Simulation summary

crystal & symmetry & functional & result & experiment \\
\hline
Cl6Lu3N & No. 12 & r2SCAN+rVV10 & ΔH_f -2.48 eV per atom & - \\
Al3Ta4V3W6 & No. 25 & DFT (r2SCAN) & total magnetic moment per atom 0.00 μB/atom & - \\
HgNa2S2 & No. 12 & DFT (r2SCAN) & total magnetic moment per atom 0.00 μB/atom & - \\
Fe4La2O11Sr2 & No. 123 & DFT (r2SCAN) & density 5.92 g cm⁻³; signed distance to the hull of all other phases (positive above) 34 meV/atom; cohesive energy E_c 5.79 eV per atom & - \\
BaAu2Se2 & Fmmm & DFT (r2SCAN) & ΔH_f -0.97 eV per atom & - \\
FeF3 (ferric fluoride) & No. 62 & r2SCAN+U & total magnetic moment per atom 0.00 μB/atom & - \\
As2OS2 & No. 8 & r2SCAN+rVV10 & ΔH_f -0.42 eV per atom & - \\
C2KLaO6 & No. 148 & r2SCAN+rVV10 & shear modulus G 13 GPa; tensile modulus 36 GPa & - \\
MnMoBr5 & C2221 & r2SCAN+U+rVV10 & maximum local moment m_max 4.46 μ_B; magnetization 0.00 T; magnetic energy difference ΔE = E_other − E_FM (lowest-energy other order) -99 meV per magnetic atom & - \\
Ba2CaPbH2 & Cmcm & DFT-PBE & volume per atom 30.0 Å³/atom & - \\
GdHg7 & No. 225 & DFT (r2SCAN) & density 12.83 g cm⁻³; signed distance to the hull of all other phases (positive above) 54 meV/atom; cohesive energy E_c 1.06 eV per atom; DOS at E_F 0.52 per eV per atom & - \\
Co2PdPt & No. 82 & DFT (r2SCAN) & maximum local moment m_max 2.15 μ_B; magnetization 1.01 T; absolute spin polarisation at the Fermi level 66 %; magnetic energy difference ΔE = E_other − E_FM (lowest-energy other order) 78 meV per magnetic atom & - \\
Ca2O6RhRu & No. 12 & DFT (r2SCAN) & volume per atom 11.1 Å³/atom & - \\
C2Li2MgO6 & No. 147 & PBE0 & theoretical E_g^dir 7.84 eV; density 2.06 g cm⁻³; signed distance to the hull of all other phases (positive above) 47 meV/atom & - \\
BaY2PdO5 & P4/mbm & DFT-PBE & volume per atom 14.1 Å³/atom & volume 13.78 Å³/atom (diffraction) \\
MnO6Sr2Te & No. 14 & hybrid DFT (HSE06) & maximum local moment m_max 4.22 μ_B; magnetization 0.00 T; magnetic energy difference ΔE = E_other − E_FM (lowest-energy other order) -20 meV per magnetic atom & - \\